Simulation summary

c-trizirconium tetranitride (I-43d), biaxially strained by +0.5% in the (110) plane by DD-RSH-CAM → theoretical band gap 1.52 eV [measured: unstrained Zr3N4 (cubic Th3P4 type, I-43d): band gap = 1.6 eV (direct; spectroscopy combined with theory, soft X-ray spectroscopy)]
ScAgSe2 (P3m1) by HSE → theoretical band gap 2.12 eV
Ag2ZnSiSe4 (Pc) by DD-r²SCANH → theoretical band gap 2.21 eV
rhombohedral GaAsO3 (R3m) by DD-PBE0 → theoretical band gap 5.00 eV
trigonal CaBa2Te3 (P-3m1) by HSE → theoretical band gap 2.24 eV
tetragonal ordered RbNa0.5Li0.5Se (P-4m2), at the lattice parameters of Rb2NaLiS2 by GW (G₀W₀@HSE06) → theoretical band gap 4.64 eV
HgIn4As4Te (R3m) by r²SCAN+D3(BJ)-ATM → theoretical band gap 0.00 eV
tetragonal Zn3BaSi (I4mm) by PBEsol+SOC → theoretical band gap 0.00 eV
cubic YMg3 (Pm-3m) by rMS-RPBEl → theoretical band gap 0.00 eV
orthorhombic CdGa2O4 (cadmium gallium oxide) (Imma) by HISS → theoretical band gap 3.64 eV [measured: CdGa2O4 (Fd-3m): band gap = 3.5 eV (powder, diffuse reflectance)]
orthorhombic Zn4SnSe5 (Imm2) by HSE → theoretical band gap 1.50 eV
Si5C (I-4m2), at 5 GPa by HSE → theoretical band gap 0.00 eV
Ni2In-type calcium dihydride, initialized in the P63/mmc phase by HSE12 → theoretical band gap 1.82 eV
tetragonal Ni2ZrSi2 (I4/mmm), under uniaxial strain of +0.75% in the [001] direction by GGA-PBEsol → theoretical band gap 0.00 eV
K6Hg3O (C2/m), at 2 GPa by LDA → theoretical band gap 0.00 eV
rhombohedral Ga3In4P3As4 (R3m) by PBE0 → theoretical band gap 1.30 eV
Pt3Au (P-6m2) by HSEsol → theoretical band gap 0.00 eV
H4NF-III, +3% [110]/[001] shear strain by r²SCAN → theoretical band gap 7.35 eV
Tl3FBr2 (Immm) by GGA-PBEsol → theoretical band gap 1.47 eV
hexagonal Cr3Ta4 (P6/mmm) by HSE → theoretical band gap 0.00 eV
pyrite platinum diphosphide by r²SCAN → theoretical band gap 1.32 eV
orthorhombic ordered Zn0.25Cd0.75O (Pmmm) by HSEsol → theoretical band gap 0.88 eV [measured: Zn0.25Cd0.75O (alloy, Fm-3m): optical gap = 2.8 eV]
rhombohedral ordered Cd0.2Hg0.4Zn0.4Te (R3m) by PBE0-1/3 → theoretical band gap 2.03 eV
rhombohedral MgS (magnesium monosulfide) (R3m) by LDA → theoretical band gap 3.36 eV